DFT results

When FeB-type HfSi (Pnma) (-1.2% biaxial strain in the (100) plane) is calculated with PET-OMat-S (machine-learned potential), the volume is 17 Å³ per atom. As measured, unstrained HfSi (Pnma) has a volume of 16.97 Å³/atom (diffraction).
We ran GGA-PBE on In2NBr (R3m, no. 160) (under an applied pressure of 1 GPa) and found that its volume is 25 Å³ per atom.
When fluorite-type CoSi2 (under an applied pressure of 15 GPa) is calculated with r²SCAN, the a-axis lattice constant is 5.199 Å, the crystallographic density Dx is 5.441 g/cm3, the mean NN distance is 2.251 Å, the shortest bond length from Si to its first coordination sphere is 2.251 Å, the maximum distance from Si to its first-shell neighbors is 2.251 Å and the ΔV/V0 is -6.333 %. In the lab, CoSi2 (Fm-3m) at ambient pressure shows a = 5.365 Å (300 K) and a density of 4.9 g/cm³ (300 K).
We ran GGA-PBEsol on TiZrN2 (R-3m, no. 166) (under biaxial strain of -0.8% in the (0001) plane) and found that its volume is 10 Å³ per atom.
We ran GGA-PBEsol on Sn5Si3 (P-43m, no. 215) and found that its E_f is 0.1 eV per atom.
When PdPt3Ge2Si2 (Pm, no. 6) is calculated with r²SCAN+rVV10 (remark: doubtful: it includes the strain energy of another functional's geometry), the E_f is -0.6 eV per atom.
We ran PBE+D3(BJ) on Ca2SrSnF8 (P4mm) and found that its volume is 15 Å³ per atom.
When Ga2InScO6 (P-3m1, no. 164) (under biaxial strain of -3% in the (10-10) plane) is calculated with GGA-PBEsol, the static dielectric constant ε0 is 18.
When SnCa6GeO2 (P4/mmm, no. 123) (under biaxial strain of +2.4% in the (001) plane) is calculated with GGA-PBEsol, the volume is 22 Å³ per atom.
When CrLaGe3 (P6_3/mmc, no. 194) (alternating spin-up and spin-down (0001) planes) is calculated with GGA-PBE, the net magnetic moment μ is 0.0 μB per atom. Measurements on CrLaGe3 (hexagonal, P63/mmc) find a saturation moment per atom of 0.25 μB.
We ran PET-OMat-S (machine-learned potential) on PdCo2Fe3 (P4/mmm, no. 123) and found that its elastic stiffness constant C44 is 99.89 GPa, its Poisson's ratio (Voigt–Reuss–Hill average) is 0.325, its longitudinal sound velocity vl (polycrystalline) is 5.478 km/s, its vt (polycrystal) is 2.788 km/s and its Debye temperature ΘD from the average sound velocity is 403.2 K.
When BaAlSiH (P3m1) (-0.8% biaxial strain in the (0001) plane) is calculated with GGA-PBE, the volume is 21 Å³ per atom.
When CuSiSb2 (P4/mmm, no. 123) is calculated with GGA-PBEsol, the a-axis lattice constant is 3.267 Å, the unit-cell parameter c is 7.303 Å, the crystallographic density Dx is 7.142 g/cm3, the mean NN distance is 2.915 Å, the shortest bond length from Sb to its first coordination sphere is 2.885 Å and the maximum distance from Sb to its first-shell neighbors is 3.458 Å.
We ran optB88-vdW on K3NaS2O8 (P-3m1) (+2.4% biaxial strain in the (10-10) plane) (remark: doubtful) and found that its directional harmonic mean hole mass ⟨1/mh*⟩⁻¹ is 4.103 m_0.
When NbTiB2 (P4/mmm, no. 123) is calculated with PET-MAD-S 1.6 (machine-learned potential), the volume is 12 Å³ per atom.
When Al2PAs (R3m, no. 160) is calculated with vdW-DF-cx, the E_f is -0.5 eV per atom.